Computed values

We ran DFT-r2SCAN on LiThRhPb [F-43m] and found that its ΔE_f is -0.6 eV per atom.

We ran DFT-r2SCAN on AlCsO6Ti2 [Immm, no. 71] and found that its ΔE_f is -3.1 eV per atom.

We ran DFT-PBE on Rh3Ti [P6_3/mmc, no. 194] and found that its average volume per atom is 14 Å³/atom. In experiments on Rh3Ti (Pm-3m), the volume is 13.96 Å³/atom (diffraction).

We ran DFT-r2SCAN on AuS2Tl [P4/mbm, no. 127] and found that its electronic dielectric permittivity ε_el (r2SCAN meta-GGA) is 9.45.